Computed values

tetragonal CaY2Ru (P4/mmm, tetragonal), (110) surface, 9.6 Å thick
functional: r2SCAN+rVV10
calculated band gap: 0.00 eV

YCo9Si2 (I41/amd)
functional: N12
remark: doubtful: it includes the strain energy of another functional's geometry
formation energy: -0.41 eV atom⁻¹

cubic Ni4SnSiO8 (F-43m, cubic)
functional: PBEsol+DMFT
calculated band gap: 3.42 eV

Hf4AuC2S (P-6m2), neutral S vacancy, 32-atom cell
functional: GGA-PBEsol
average DOS within approximately ±0.4 eV of the Fermi level: 0.460 states/eV per atom

PtPdCu2, thin (110)-oriented layer, ~8 Å thick, outermost Cu replaced by Au
functional: HSE
calculated band gap: 0.00 eV

tetragonal Ca5Au4Ge (P4/mmm, tetragonal), (110) surface, 5.0 Å thick
functional: r2SCAN+SOC
work function: 2.62 eV

tetragonal Ba2InGa7 (P-4m2, tetragonal), neutral Ba vacancy, supercell size: 30 atoms
functional: HSE
average DOS within approximately ±0.4 eV of the Fermi level: 0.264 states/eV per atom

Mg2Cd2Se3Te (C2), Sb substituting for Se (site 2 of 2), 1 in 12
functional: r²SCAN
calculated gap between the highest occupied and lowest unoccupied levels: 0.000 eV

beta-magnesium molybdate, Te atom occupying a Mg lattice site (site 2 of 2), 1 out of 8
functional: DD-RSH-CAM
calculated maximum bandgap in the neighbourhood of the Fermi energy: 3.540 eV
calculated gap between the highest occupied and lowest unoccupied levels: 2.638 eV
observed: MgMoO4 (C2/m): optical gap 4.97 eV (the energy at which the edge's Urbach tails converge, from 100 to 500 K, by optical absorption, on a single crystal)

CaLa2ThN4 (I4/mmm), (100) surface, 7.7 Å film
functional: HSEsol
ionization energy: 3.36 eV

trigonal Hf4ZrS9Se (P3m1, trigonal), neutral interstitial Hf, supercell size: 60 atoms
functional: GGA-PBEsol
maximum spin magnetic moment on a single atom: 0.000 μB

Ag3Au (Pmmn)
functional: r²SCAN
unit-cell edge length a: 4.779 angstrom
unit-cell parameter b: 5.802 angstrom
unit-cell parameter c: 5.015 angstrom
theoretical density: 12.43 g/cm³
average nearest-neighbor distance: 2.882 angstrom
average nearest-neighbor distance around Au (CN = 12): 2.906 angstrom